bcc Sn (space group Im-3m)
functional: r2SCAN meta-GGA
volume: 26.8 A^3/atom
lab value: Sn (I41/amd): volume = 27.06 Å³/atom (298 K, diffraction)